At the DFT (r2SCAN) level, 2H-MoTe2 in P63/mmc shows a maximum eigenvalue of the hole effective-mass tensor of 1.83 mₑ, a splitting between the top two valence bands at the VBM of 0.45 eV, a closest approach in energy of the next band to the lowest conduction band in the vicinity of the CBM of 0.46 eV, a minimum VB1–VB2 splitting over states near the VBM of 0.02 eV and an avg. in-plane m_h* from r2SCAN of 1.07 mₑ.
According to r2SCAN+rVV10, Cs2AgSbCl6 double perovskite in Fm-3m has a maximum eigenvalue of the hole effective-mass tensor of 0.42 mₑ, a splitting between the top two valence bands at the VBM of 1.27 eV, a closest approach in energy of the next band to the lowest conduction band in the vicinity of the CBM of 1.87 eV, a minimum VB1–VB2 splitting over states near the VBM of 1.17 eV, a maximum electron or hole effective mass over all directions of 0.42 mₑ and a larger of the electron and hole density-of-states effective masses of 1.12 mₑ.
According to r2SCAN+rVV10, SrHBr in P4/nmm has a maximum eigenvalue of the hole effective-mass tensor of 1.82 mₑ, a splitting between the top two valence bands at the VBM of 0.45 eV, a closest approach in energy of the next band to the lowest conduction band in the vicinity of the CBM of 0.74 eV, a minimum VB1–VB2 splitting over states near the VBM of 0.28 eV, a heavier-carrier mean m* of 0.92 mₑ and a heavier-to-lighter carrier mean effective mass ratio of 1.77.
At the r2SCAN+rVV10 level, monoclinic KSb in P2₁/c, #14 shows a maximum eigenvalue of the hole effective-mass tensor of 8.15 mₑ, a splitting between the top two valence bands at the VBM of 0.13 eV, a closest approach in energy of the next band to the lowest conduction band in the vicinity of the CBM of 0.36 eV, a minimum VB1–VB2 splitting over states near the VBM of 0.00 eV, a heavier-carrier mean m* of 2.06 mₑ and an e–h directional contrast of 5.9.
At the DFT (r2SCAN) level, orthorhombic AuLa₄O₄I₃ in Amm2, #38 shows a maximum eigenvalue of the hole effective-mass tensor of 5.86 mₑ, a splitting between the top two valence bands at the VBM of 0.37 eV, a closest approach in energy of the next band to the lowest conduction band in the vicinity of the CBM of 0.57 eV, a minimum VB1–VB2 splitting over states near the VBM of 0.20 eV and an avg. in-plane m_h* from r2SCAN of 3.51 mₑ.
At the DFT (r2SCAN) level, CdGeO3 ilmenite in R-3 shows a maximum eigenvalue of the hole effective-mass tensor of 3.57 mₑ, a splitting between the top two valence bands at the VBM of 0.36 eV, a closest approach in energy of the next band to the lowest conduction band in the vicinity of the CBM of 4.20 eV, a minimum VB1–VB2 splitting over states near the VBM of 0.00 eV, a magnitude of the exchange splitting of the conduction band edge of 0.00 eV and a depth of the highest opposite-spin valence state below the valence band maximum of 0.00 eV.
At the DFT (r2SCAN) level, cadmium thiogallate (Ga₂CdS₄) shows a maximum eigenvalue of the hole effective-mass tensor of 1.39 mₑ, a splitting between the top two valence bands at the VBM of 0.02 eV, a closest approach in energy of the next band to the lowest conduction band in the vicinity of the CBM of 1.17 eV and a minimum VB1–VB2 splitting over states near the VBM of 0.00 eV. In experiments on it, the hole mass is 0.59 m_e (single crystal, 10 K, analysis of measured exciton spectra).
At the r2SCAN+rVV10 level, ZnBe2I4Br2 in I-42d shows a maximum eigenvalue of the hole effective-mass tensor of 10.85 mₑ, a splitting between the top two valence bands at the VBM of 0.05 eV, a closest approach in energy of the next band to the lowest conduction band in the vicinity of the CBM of 0.09 eV, a minimum VB1–VB2 splitting over states near the VBM of 0.00 eV, a magnitude of the exchange splitting of the conduction band edge of 0.00 eV and a depth of the highest opposite-spin valence state below the valence band maximum of 0.00 eV.
According to DFT (r2SCAN), AgReO4 in I41/a has a maximum eigenvalue of the hole effective-mass tensor of 49.26 mₑ, a splitting between the top two valence bands at the VBM of 0.20 eV, a closest approach in energy of the next band to the lowest conduction band in the vicinity of the CBM of 0.16 eV, a minimum VB1–VB2 splitting over states near the VBM of 0.00 eV, a heavier-carrier mean m* of 3.65 mₑ and a heavier-to-lighter carrier mean effective mass ratio of 2.91.
At the r2SCAN+rVV10 level, tetragonal Mn₂KSbSe in I4mm, #107 shows a maximum eigenvalue of the hole effective-mass tensor of 22.5 mₑ, a splitting between the top two valence bands at the VBM of 0.83 eV, a closest approach in energy of the next band to the lowest conduction band in the vicinity of the CBM of 0.07 eV and a minimum VB1–VB2 splitting over states near the VBM of 0.72 eV.
According to r2SCAN+rVV10, cubic GaCr₂Lu in Fm3̄m, #225 has a maximum eigenvalue of the hole effective-mass tensor of 0.70 mₑ, a splitting between the top two valence bands at the VBM of 0.00 eV, a closest approach in energy of the next band to the lowest conduction band in the vicinity of the CBM of 0.35 eV and a minimum VB1–VB2 splitting over states near the VBM of 0.00 eV.
According to r2SCAN+rVV10, monoclinic TeI₂ in C2/m, #12 has a maximum eigenvalue of the hole effective-mass tensor of 4.58 mₑ, a splitting between the top two valence bands at the VBM of 1.92 eV, a closest approach in energy of the next band to the lowest conduction band in the vicinity of the CBM of 0.10 eV, a minimum VB1–VB2 splitting over states near the VBM of 1.47 eV and a heavier-carrier mean m* of 0.91 mₑ.